Crystal; Space group; System; Method; Atomic volume [Å³/atom]; lab value
orthorhombic Nb4CN3; Pmm2, no. 25; -; PBE; 10.8; -
tetragonal CdCaO2; P4/mmm, no. 123; -; rSCAN; 13.4; -
CdBe3S4; P3m1; -; PET-OMat-S+D3(BJ) (machine-learned potential); 16.3; -
rhombohedral TiMg2SiO6; R3, no. 146; under uniaxial strain of -2.4% in the [11-20] direction; PET-OMat-S (machine-learned potential); 9.5; -
tetragonal Hf2CN; P4/mmm, no. 123; -; PBE; 12.2; -
monoclinic Ni3CoSiGe3; Pm, no. 6; -; MACE-MPA-0 (machine-learned potential); 13.1; -
tetragonal NbHf4N5; I4/mmm, no. 139; -; PET-OMat-S (machine-learned potential); 11.5; -
tetragonal ordered W0.5Mo0.5O3; P4/nmm, no. 129; (001) in-plane biaxial strain of +0.5%; PBE; 14.5; -
Tl2Te5; I4/m; -; PW91; 36.3; -
Bi3SbSe3Te3; Cm; +2% biaxial strain in the (001) plane; PBEsol; 30.9; -
cubic potassium metaantimonate; Fd-3m, no. 227; -; PET-OMAD-S (machine-learned potential); 14.6; KSbO3 (R-3): volume 15.11 Å³/atom (diffraction)
hexagonal ordered W0.5Mo0.5O2; P-6m2, no. 187; -; PBE+D3(BJ); 11.5; -
monoclinic Al3ScO6; Cm, no. 8; -; TPSS; 10.4; -
trigonal ZrSiGe2; P3m1, no. 156; -; MACE-MPA-0 (machine-learned potential); 24.2; -
cubic dimagnesium plumbide; Fm-3m, no. 225; at 4.5 GPa; EAM (force field); 27.3; Mg2Pb (Fm-3m) at ambient pressure: volume 26.62 Å³/atom (diffraction)
hexagonal Ag2Ba2CS; P-6m2, no. 187; -; PET-MAD-S 1.6 (machine-learned potential); 24.1; -
W2MoReS8; P-6m2; -; LDA; 16.9; -
theta-aluminium oxide; -; under uniaxial strain of -1% in the [001] direction; PBEsol; 9.4; unstrained Al2O3 (C2/m): volume 9.37 Å³/atom (diffraction)
trigonal ordered CdS0.5Se0.5; P3m1, no. 156; -; PW91; 27.4; -
hexagonal Nb5N6; P63/mcm, no. 193; (10-10) in-plane biaxial strain of -0.5%; PET-MAD-S 1.6 (machine-learned potential); 11.1; unstrained Nb5N6 (P63/mcm): volume 11.02 Å³/atom (diffraction)
tetragonal NiRu5Ta2Ti2; P4mm, no. 99; -; PET-OMat-S (machine-learned potential); 14.8; -
orthorhombic ZrGe2WO8; Cmm2, no. 35; -; MACE-MPA-0 (machine-learned potential); 11.2; -
HfO; Fm-3m; -; MACE-MPA-0 (machine-learned potential); 11.6; -
rock salt gallium(III) arsenide; -; -; LDA; 18.3; GaAs (F-43m): volume 22.59 Å³/atom (diffraction)